Computed values

CaFeO3 [Pnma], (010) surface by r2SCAN => ionization potential 5.9 eV
GdNaCl4 [P-1, #2] by HSE06 => calculated least direct gap 5.84 eV
AlCuHo [P-62m, #189] by r2SCAN => energy of formation -0.5 eV per atom
RhNaO2 [P63/mmc, #194] by r2SCAN+rVV10 => bulk modulus 140 GPa
Rh2Sr3O7 [I4/mmm, #139] by r2SCAN => calculated band gap 0.0 eV
RhFeZr4 [I422, #97] by r2SCAN => largest atomic moment 2.53 μB, magnetisation 0.22 T, size of the spin polarisation at Fermi level 3 %, lead of parallel spins over the best other order 17 meV per magnetic atom
A-site-ordered perovskite V4Mn3CaO12, (321) slab by r2SCAN (remark: perhaps lowered by a distortion) => surface energy 1.4 J/m²
Sc2Ni6B [Fm-3m] by r2SCAN (remark: the magnetic order is undecided) => net moment 0.1 μB per atom
CoMoTi4 [Amm2, #38], (101) slab by r2SCAN => surface energy 2.2 J/m²
Ga2Zr5C3 [R-3m, #166] by r2SCAN => shear strain at the peak stress 10 %, ideal shear strength of the (001) planes along a 6.85 GPa
PtMnF6 [R-3, #148] by r2SCAN+U => density 5.71 g/cm³, energy above competing phases -39 meV/atom [experimental value: density = 5.64 g/cm³ (LiSbF6 type, powder)]
Mn3Co2RuAs3 [Amm2] by r2SCAN => bulk modulus 133 GPa
TaHfC2 [R-3m, #166] by r2SCAN => energy of formation -0.9 eV per atom
Ba2SrO3 [Immm] by r2SCAN => net moment 0.0 μB per atom
SbSBr (antimony sulfobromide) [Pnma, #62] by r2SCAN+rVV10 => volume 27 Å³ per atom [experimental value: volume = 26.01 Å³/atom (diffraction)]
Ti4O7 (tetratitanium heptoxide) [P1, #1] by r2SCAN+U => net moment 0.0 μB per atom